compound & space group & case & experiment & functional & remark & result \\
\hline
orthorhombic Hf2 O6 Pb1 Sn1 & Amm2 & - & - & DFT-PBE & - & formation energy -2.48 eV atom⁻¹ \\
orthorhombic ordered Hf$_{0.5}$Ti$_{0.5}$O$_2$ & Pmmm & +6.75% shear strain between [001] and [100] & - & PET-OMat-S (machine-learned potential) & - & total energy per atom referenced to zero strain 16.87 meV per atom; shear stress τ 6.781 GPa \\
Ga3 S1 Se2 & - & 2D form, +3% biaxial strain in its plane & - & PBE+D4 & - & electron affinity (EA) 4.50 eV \\
trigonal Cd3 Mg2 O8 Zn3 & P3m1 & +1.2% biaxial strain in the (11-20) plane & - & DFT-PBEsol & doubtful: the gap is so narrow that the bands may be inverted & directionally averaged hole effective mass (harmonic mean) 0.514 m₀ \\
rhombohedral ordered Ga$_{0.5}$Al$_{1.5}$O$_3$ & R3 & +1.5% biaxial strain in the (0001) plane, other dimensions held & Ga0.5Al1.5O3 (alloy, R-3c): band gap 7.88 eV (film, XPS energy-loss onset) & HSE06@PBE & - & theoretical smallest direct gap 6.624 eV \\
CuIn & P4/mmm & - & - & DFT-r2SCAN & - & mean density of states in a window of roughly ±0.2 eV centred on E$_F$ 0.335 states/eV per atom \\
trigonal Re1 S1 Se1 & P$\bar{3}$m1 & - & Re1 S1 Se1 (alloy, P-1): optical gap 1.39 eV (exciton peak in optical absorption) & DFT-r2SCAN & - & theoretical VBM–CBM gap 0.00 eV \\
trigonal Cd1 Pb2 S2 Se1 & P$\bar{3}$m1 & - & - & DFT-PBEsol & - & formation energy -0.52 eV atom⁻¹ \\
trigonal C2 Si1 W1 & P3m1 & - & - & DFT-PBE & - & mean density of states in a window of roughly ±0.2 eV centred on E$_F$ 0.407 states/eV per atom \\
GeSi7 & P-43m & +2% uniaxial strain along [111], other dimensions held & - & HSE06@PBE & - & theoretical VBM–CBM gap 0.92 eV \\
RuCu4 & R-3m & - & - & DFT-r2SCAN & - & mean density of states in a window of roughly ±0.2 eV centred on E$_F$ 0.624 states/eV per atom \\
Zn3S2Se & I-4m2 & -1% biaxial strain in the (001) plane & - & DFT-r2SCAN & - & theoretical VBM–CBM gap 2.33 eV \\
cubic As1 Nb1 Se8 Tl6 & P$\bar{4}$3m & -3% biaxial strain in the (001) plane & - & GLLB-SC & - & directionally averaged hole effective mass (harmonic mean) 0.883 m₀ \\
rhombohedral Hf1 Ru8 Sc3 & R3m & - & - & PBE+rVV10L & doubtful: it includes the strain energy of another functional's geometry & formation energy -0.33 eV atom⁻¹ \\
BiCl3 & - & sheet & - & DFT-HSE06 & - & electron affinity (EA) 4.24 eV \\
zinc-blende Si$_{0.5}$Ge$_{0.5}$ & - & +1% biaxial strain in the (001) plane & Si0.5Ge0.5 (alloy, amorphous): optical gap 1.45 eV (film, hydrogenated a-Si,Ge:H, about 50 at.% Ge, glow discharge, Tauc plot) & GW (G₀W₀@LDA) & - & theoretical VBM–CBM gap 0.80 eV \\
CdAlGaTe4 & I-4 & - & - & DFT-r2SCAN & - & V/N 33.0 Å^3/atom \\
hexagonal Mo1 Se1 Te1 & P6$_3$mc & - & - & optB88-vdW & - & V/N 24.3 Å^3/atom \\
tetragonal ordered AlAs$_{0.5}$P$_{0.5}$ & P$\bar{4}$m2 & +3% uniaxial strain along [001], other dimensions held & - & DFT-PBE & - & total energy per atom referenced to zero strain 6.825 meV per atom; uniaxial stress (tension positive) 3.293 GPa \\
orthorhombic Ga2 Hg2 Mn1 & Fmmm & -2.4% biaxial strain in the (001) plane & - & DFT-PBEsol & not the ground state & a 5.760 Å; unit-cell parameter b 7.370 Å; unit-cell edge length c 9.004 Å; density 10.35 g/cc; average nearest-neighbour interatomic distance 2.472 Å; shortest bond length from Hg to its first coordination sphere 2.672 Å \\
cubic Hg1 Sr1 & Pm$\bar{3}$m & - & - & PBEsol+D3(BJ) & without LO-TO splitting & maximum zone-center phonon frequency (no LO-TO splitting) 102 cm-1 \\
orthorhombic Ag1 Au2 Cu1 Sn2 & Immm & +2% biaxial strain in the (010) plane & - & vdW-DF-cx & doubtful: it relaxed to a cell whose proportions differ from the given one's by over 8% & mean density of states in a window of roughly ±0.2 eV centred on E$_F$ 0.336 states/eV per atom; total energy per atom referenced to zero strain 5.009 meV per atom; average in-plane stress (σ$_{xx}$ + σ$_{yy}$)/2 (tensile > 0) 2.052 GPa \\
cubic Br3 Li6 N1 & Fm$\bar{3}$m & - & - & DFT-PBE & - & formation energy -1.10 eV atom⁻¹ \\
tetragonal O9 Ru1 Sr3 Ti2 & P4/mmm & - & - & DFT-PBEsol & - & net spin moment 0.04 μB/atom \\
orthorhombic C2 V3 & Pnma & - & - & DFT-r2SCAN & - & mean density of states in a window of roughly ±0.4 eV centred on E$_F$ 0.564 states/eV per atom \\
hexagonal Ga1 O2 Se2 V1 & P$\bar{6}$m2 & - & - & DFT (LDA) & - & net spin moment 0.03 μB/atom \\
hexagonal Cu3 Sn1 & P$\bar{6}$m2 & - & Cu3 Sn1 (Cmcm): volume 14.29 Å³/atom (293 K, diffraction) & DFT (LDA) & - & V/N 14.5 Å^3/atom \\
NiMn & R-3m & - & - & DFT-PBEsol & doubtful & mean density of states in a window of roughly ±0.2 eV centred on E$_F$ 1.649 states/eV per atom; average electron speed at the Fermi level 2.811 10⁵ m/s \\
rhombohedral Cd1 Ge1 Mg1 O6 Sn1 & R3 & -3% biaxial strain in the (0001) plane & - & vdW-DF-cx & - & directionally averaged hole effective mass (harmonic mean) 1.728 m₀; total energy per atom referenced to zero strain 22.37 meV per atom; average in-plane stress (σ$_{xx}$ + σ$_{yy}$)/2 (tensile > 0) -10.86 GPa \\
trigonal ordered In$_{0.5}$Ga$_{0.5}$Sb & P3m1 & - & - & MS2 & doubtful: it includes the strain energy of another functional's geometry & formation energy -0.07 eV atom⁻¹ \\
monoclinic Cs2 Se1 & P2$_1$/c & - & Cs2 Se1 (phase not stated): density 4.39 g/cm³ (pycnometric) & DFT-PBE & - & density 4.103 g/cc; average nearest-neighbour interatomic distance 3.600 Å; a 5.609 Å; unit-cell parameter b 9.100 Å; unit-cell edge length c 12.28 Å; angle between the a and c axes of the conventional cell 117.1 degrees \\
rhombohedral Cd1 Mn1 Se1 Te1 & R3m & - & - & PBE+U & not the ground state & directionally averaged hole effective mass (harmonic mean) 0.188 m₀; highest spin magnetic moment among all atomic sites 4.583 μB \\